HfZr2TiN4 (Cmmm); r2SCAN; density: 8.470 g/cm³; mean distance to the nearest neighbour: 2.245 Å
Cu2ZnPbS4 (I-42m); LDA; density of states within about 0.2 eV of the Fermi level: 0.278 states/eV per atom
CaMnSi2O6 (R-3); HSE06; volume: 12.8 Å³/atom; vs measured: CaMnSi2O6 (C2/c): volume 11.48 Å³/atom (diffraction)
Y4HfZrN6 (C2/m), -3.6% biaxial strain in the (001) plane; r2SCAN; lattice constant a: 5.619 Å; lattice constant b: 9.778 Å; lattice constant c: 5.908 Å; density: 7.667 g/cm³; mean distance to the nearest neighbour: 2.294 Å; shortest distance from N to its first shell of neighbours: 2.247 Å
Al2 As3 B4 P1 Sb2 (Cm, no. 8); HSE06; mean distance from P to its nearest neighbour: 1.979 Å; mean distance from As to its nearest neighbour: 2.164 Å
Ge1 Sn1 (I2₁2₁2₁, no. 24); PBEsol (remark: without LO-TO splitting); top optical phonon: 243 cm-1
Mn1 Pb1 Pd2 (Fm3̄m, no. 225); optPBE-vdW (remark: without LO-TO splitting); top optical phonon: 143 cm-1
Fe1 Sn2 (P4/mmm, no. 123); optB88-vdW; net moment: 0.60 μB/atom
Ca1 Cu2 Sc1 Si2 (P3̄m1, no. 164); HSE06 (remark: without LO-TO splitting); top optical phonon: 329 cm-1
LiHg2BSe4 (I-4), -1.5% biaxial strain in the (001) plane; HSE06; lowest optical phonon at the zone centre (negative if imaginary): 32.56 cm⁻¹
Cr1 In3 Ni2 O6 (C2/m, no. 12); r2SCAN; energy of formation: -1.30 eV/atom
InSiTe2S (C2); r2SCAN (remark: doubtful: it includes the strain energy of another functional's geometry); energy of formation: -0.43 eV/atom
Ga5 N4 P1 (Imm2, no. 44); PBEsol; bulk modulus: 154 GPa
Pd1 Se2 (P2₁/c, no. 14), under 2 GPa pressure; HSE06; calculated band gap: 0.00 eV; vs measured: Pd1 Se2 (distorted pyrite-type orthorhombic, Pbca) at ambient pressure: band gap 0.4 eV
CaF2-type PtAl₂, +1.12% shear, axes [001] and [110]; mBEEF; density of states within about 0.2 eV of the Fermi level: 0.377 states/eV per atom; mean Fermi velocity: 10.32 10⁵ m/s; energy relative to the unstrained cell: 0.401 meV/atom; shear stress: 0.665 GPa
B2 La1 Ni2 (C2/c, no. 15); MACE-MPA-0 (machine-learned potential) (remark: without LO-TO splitting); top optical phonon: 626 cm-1